[r2SCAN+rVV10] ThP2S6 (P4_2/m, tetragonal): bulk modulus = 24 GPa
[DFT (PBE)] brannerite UTi2O6: net moment = 0.22 μB/atom
[optB86b-vdW] Si4HBr (P3m1, trigonal): volume = 21.1 Å³/atom
[r2SCAN meta-GGA] FeNiP4 (P2_1, monoclinic): net moment = 0.00 μB/atom
[DFT (PBE)] TaPtSn (F-43m, cubic): energy of formation = -0.21 eV/atom
[r2SCAN meta-GGA] Na3Li2Mn6P6 (Cmm2, orthorhombic): net moment = 0.00 μB/atom
[DFT (PBEsol)] YbNiSn (Pnma): energy to lift an f electron into the empty bands, in the Hubbard-I limit = 6.0 eV
[r2SCAN+rVV10] Tl2Ag2TeS (Pmn2_1, orthorhombic): density = 8.73 g/cm³, energy above competing phases = 20 meV/atom, cohesive energy = 3.01 eV/atom
[r2SCAN meta-GGA] Cs2SiF6 (Fm-3m, cubic): net moment = 0.00 μB/atom
[r2SCAN meta-GGA] BaZn (Cmcm): density = 4.46 g/cm³, cohesive energy = 1.90 eV/atom, states at Fermi level = 1.02 per eV per atom
[r2SCAN+U fit to orders] VOF (Pnma, orthorhombic): magnon bandwidth by the fit to orders = 189 meV, Curie-Weiss temperature by the fit to orders = 424 K, spin-wave stiffness by the fit to orders = 120 meV Å²; vs expt.: VOF (rutile, P42/mnm): Curie-Weiss temperature = -10 K
[DFT (PBE)] RbPO3 (P2_1, monoclinic): volume = 19.6 Å³/atom; vs expt.: RbPO3 (P21/c): volume = 16.50 Å³/atom (diffraction)